First-principles data

crystal; symmetry; functional; mean atomic volume [Å^3/atom]; experiment
trigonal dilithium hexafluorozirconate; -; optB88-vdW; 11.2; volume = 11.09 Å³/atom (diffraction)
iseite (Mn₂Mo₃O₈); -; r2SCAN; 11.4; volume = 11.50 Å³/atom (diffraction)
wurtzite magnesium telluride; -; PBEsol; 33.5; volume = 33.00 Å³/atom (diffraction)
tungsten(IV) chloride; C2/m; vdW-DF-cx; 23.4; -